Calculated properties

[PBE] C15 LaNi2 (space group Fd-3m), +0.5% equibiaxial strain in (111) (remark: without LO-TO splitting): maximum zone-center phonon frequency (no LO-TO splitting) = 207 1/cm
[revTPSS] trigonal Mn2PBr (space group P3m1): avg. Fermi velocity v_F = 1.847 10⁵ m/s, maximum local spin moment = 3.630 Bohr magnetons
[PBEsol] tetragonal Mo3P (space group I-42m), -0.8% [100] uniaxial strain: cell length c = 4.812 Å, crystal density = 9.318 g/cm³, average nearest-neighbor distance ⟨d_NN⟩ = 2.449 Å, shortest bond length from Mo to its first coordination sphere = 2.418 Å, longest Mo bond length in the first coordination shell = 3.178 Å, average transverse strain = 0.283 % [observed: unstrained Mo3P (tetragonal, I-42m): density = 9.14 g/cm³; unstrained Mo3P (α-V3S type, I-42m): a = 9.794, c = 4.827 Å]
[vdW-DF-cx] rhombohedral ordered Mg0.4Zn0.6O (space group R3m), -3% [0001] uniaxial strain: m_e* = 0.22 m_0
[PBE] cubic MoAg6 (space group Fm-3m), -1% [111] uniaxial strain: net magnetic moment μ = 0.58 Bohr magnetons per atom
[rev-vdW-DF2] tetragonal Co2TlS2 (space group I4/mmm): atomic volume = 17.5 Å3/atom [observed: volume = 18.13 Å³/atom (diffraction)]
[PBE+U] monoclinic TlFeHf2F11 (space group C2/m): net magnetic moment μ = 0.27 Bohr magnetons per atom
[rev-vdW-DF2] Sc2Ge2Te5 (space group P-3m1): unit-cell edge length a = 4.169 Å, cell length c = 17.06 Å, crystal density = 5.646 g/cm³, average nearest-neighbor distance ⟨d_NN⟩ = 2.916 Å, shortest bond length from Sc to its first coordination sphere = 2.843 Å, longest Sc bond length in the first coordination shell = 3.065 Å
[SCAN] MnO (space group R-3m), +2% uniaxial strain along [11-20]: net magnetic moment μ = 0.00 Bohr magnetons per atom
[LDA] trigonal MoSiC2 (space group P3m1) (remark: doubtful: it includes the strain energy of another functional's geometry): formation energy from the elements = 0.22 eV per atom
[r²SCAN] monoclinic Nb2WTiO8 (space group Pm): formation energy from the elements = -2.72 eV per atom
[PBE] tetragonal Ti2CuAl (space group P4/mmm), strained +5.4% in shear between [001] and [110]: electronic DOS in a window of about ±0.2 eV centered on the Fermi energy = 1.002 states/eV per atom
[PBE+U] monoclinic LiMnGeO4 (space group P21/m): formation energy from the elements = -2.14 eV per atom
[PBEsol] orthorhombic HfZr2Ta3N6 (space group Pmm2), +0.5% equibiaxial strain in (010): electronic DOS in a window of about ±0.4 eV centered on the Fermi energy = 0.360 states/eV per atom
[HSE06] nantokite (CuCl), -2% [001] uniaxial strain: computed energy gap = 2.42 eV [observed: unstrained CuCl (zincblende, F-43m): band gap = 3.4 eV]
[PET-OMAD-S+D3(BJ) (machine-learned potential)] monoclinic SnWO5 (space group Pm) (remark: without LO-TO splitting): maximum zone-center phonon frequency (no LO-TO splitting) = 882 1/cm
[PBE] tetragonal LaIrSi3 (space group I4mm): unit-cell edge length a = 4.299 Å, cell length c = 9.892 Å, crystal density = 7.544 g/cm³, average nearest-neighbor distance ⟨d_NN⟩ = 2.550 Å [observed: a = 4.278, c = 9.831 Å (BaNiSn3 type, powder x-ray diffraction)]
[Stillinger-Weber (force field)] tetragonal Zn3S2Se (space group I-4m2), -1.5% equibiaxial strain in (001): atomic volume = 20.6 Å3/atom
[HSE06@PBE] orthorhombic NaOH, under 1.5 GPa: computed direct gap E_g,dir = 4.807 eV
[LDA] trigonal Pt3Se4Te2 (space group P3m1), +1% equibiaxial strain in (0001): electronic DOS in a window of about ±0.2 eV centered on the Fermi energy = 0.349 states/eV per atom
[PBE] WC-type NbN (space group P-6m2): unit-cell edge length a = 2.960 Å, cell length c = 2.881 Å, crystal density = 8.123 g/cm³, average nearest-neighbor distance ⟨d_NN⟩ = 2.235 Å, shortest bond length from N to its first coordination sphere = 2.235 Å, longest N bond length in the first coordination shell = 2.235 Å [observed: a = 2.95 Å (WC type, Nb-rich limit of homogeneity range); NbN (phase not stated): density = 8470 kg/m³]
[EAM (force field)] TaW3 (space group P2/m): K_0 = 278 GPa
[SCAN] Pd (space group Fm-3m): atomic volume = 14.9 Å3/atom [observed: volume = 14.71 Å³/atom (diffraction)]
[PBE] tetragonal ordered InAs0.5P0.5 (space group P-4m2) (remark: without LO-TO splitting): maximum zone-center phonon frequency (no LO-TO splitting) = 278 1/cm